{"compound": "ScNb3B8", "space_group": "P6/mmm", "method": "r2SCAN", "volume [Å³/atom]": 9}
{"compound": "MnSnP2", "space_group": "I-42d", "method": "r2SCAN", "volume [Å³/atom]": 23}
{"compound": "potassium hexaiodorhenate", "space_group": "P2_1/c", "method": "PBE", "volume [Å³/atom]": 43, "lab value": "K2ReI6 (Pc): volume = 38.75 Å³/atom (295 K, diffraction)"}
{"compound": "antiperovskite Sm3TlC", "method": "r2SCAN", "volume [Å³/atom]": 26}
{"compound": "NbN2", "space_group": "I4/mcm", "method": "r2SCAN", "volume [Å³/atom]": 9}
{"compound": "lithium dihydrogen phosphate", "space_group": "C2", "method": "r²SCAN+rVV10", "volume [Å³/atom]": 10, "lab value": "LiH2PO4 (Pna21): volume = 10.29 Å³/atom (diffraction)"}
{"compound": "tin(IV) fluoride", "space_group": "Fdd2", "method": "r²SCAN+rVV10", "volume [Å³/atom]": 13, "lab value": "SnF4 (I4/mmm): volume = 13.01 Å³/atom (diffraction)"}
{"compound": "Cs3Zn4Sb5O18", "space_group": "C2", "method": "r²SCAN+rVV10", "volume [Å³/atom]": 17}
{"compound": "W3CrB2", "space_group": "Fmm2", "method": "r2SCAN", "volume [Å³/atom]": 12}
{"compound": "AgCdI3", "space_group": "Cc", "method": "LDA", "volume [Å³/atom]": 35}
{"compound": "SnV2O5", "space_group": "Pmmn", "method": "r²SCAN+rVV10", "volume [Å³/atom]": 12}
{"compound": "cobalt trifluoride", "space_group": "R-3c", "method": "r2SCAN", "volume [Å³/atom]": 12, "lab value": "volume = 12.09 Å³/atom (diffraction)"}